DFT results

At the DFT-PBE level, Sc substituting for Ti in TiMoAl6 in P4/mmm (under -1.2% of biaxial strain in the (001) plane, 1 in 4) (remark: doubtful: it includes the strain energy of another functional's geometry) shows a substitution energy E$_{sub}$ of 0.43 eV. According to PET-MAD-S 1.6 (machine-learned potential), a neutral V$_{\mathrm{Ga}}$ center (site 2 of 2) in Ga$_2$AlBSb$_4$ in R3m, #160 (32-atom cell, from the pure elements) has an E$_{form}$ of 2.03 eV. According to DFT-r2SCAN, the (001) surface of SnSe2 in Fd-3m (5.5 Å film) has an electron affinity (EA) of 4.91 eV. In experiments on SnSe2 (P-3m1), the electron affinity is 5.18 eV (n-type). According to DFT-PBEsol, the (010) surface of TiNbSi$_4$ in Amm2, #38 (3.5 Å film) has a surface formation energy of 2.26 J/m2. At the DFT-HSE06 level, ordered Sn$_{0.5}$Si$_{0.25}$Ge$_{0.25}$O$_2$ in Immm, #71 (remark: doubtful: it includes the strain energy of another functional's geometry) shows an E$_{mix}$ (ref. SnSiO$_4$ and SnGeO$_4$, both Cmmm) of 3.299 meV atom⁻¹. According to DFT-PBEsol, NaLiNb2O6 in R3 has a mean electronic dielectric constant ε$_∞$ of 4.242, a direction-averaged n(0) of 2.060 and a refractive index difference n$_e$ − n$_o$ of -0.423. At the rSCAN level, a sheet of C in Fmmm (5 layers) shows a workfunction of 4.36 eV. In experiments on C (P63/mmc), the work function is 4.8 eV (film, 7 layers, Kelvin probe force microscopy in ultra-high vacuum). According to DFT-PBEsol, ordered InSb$_{0.25}$As$_{0.75}$ in P-43m, #215 (remark: doubtful: the k-mesh, or the interpolation on it, may be too coarse) has a Debye temperature from elastic constants of 185.4 K. At the DFT-PBE level, the (11-20) surface of ordered Cd$_{0.5}$Zn$_{0.5}$S$_{0.5}$Se$_{0.5}$ in P3m1, #156 (4.1 Å film) shows an electron affinity (EA) of 3.61 eV. According to DFT-r2SCAN, an As$_{\mathrm{Sb}}$ center in Bi$_5$Sb$_3$ in R3m, #160 (1 in 12) has a substitution energy E$_{sub}$ of 0.08 eV. At the PET-MAD-S 1.6 (machine-learned potential) level, the (100) surface of Mg$_6$SiSnGe in Imm2, #44 (4.6 Å film) shows a surface formation energy of 0.74 J/m2. According to DFT-PBE, the (110) surface of In in Im-3m, #229 (10.7 Å film) has a surface formation energy of 0.29 J/m2. When In (I4/mmm) is measured, the mean surface energy is 0.63 J/m² (generally measured just below melting point).